Crystal  Symmetry  Method  Volume [Å3/atom]  measured
FeCoTi2  Fm-3m  GGA-PBE  13  -
In3AlAs2PSb  Amm2  DFT-LDA  27  -
TiVSi4  F222  r²SCAN+rVV10  13  -
TaW2Ge2Si4  Cm  MACE-MPA-0 (machine-learned potential)  14  -
TiO2 (titanium dioxide)  Pnma  GGA-PBE  17  TiO2 (P42/mnm): volume 10.39 Å³/atom (diffraction)
wurtzite gallium phosphide  -  GGA-PBE  21  GaP (F-43m): volume 20.24 Å³/atom (diffraction)
Pt2Co5Ni  Immm  GGA-PBEsol  12  -
In2BiGaO6  R3  GGA-PBE  13  -
Cd5S3Se2  Cm  Stillinger-Weber (force field)  26  -
MgZnSc2Al2O8  Imm2  rigid-ion Morse (force field)  11  -
In2GaTe4  P3m1  PBE+D3(BJ)  33  -
PtNiCu2Al4  Pmm2  GGA-PBE  13  -
SnGe  Pmma  r²SCAN  29  -
Sn2GeSi  R3m  GGA-PBEsol  28  -
Li2TaNbO6  R3  GGA-PBEsol  11  -
TiNb2Co9  Cmmm  GGA-PBE  12  -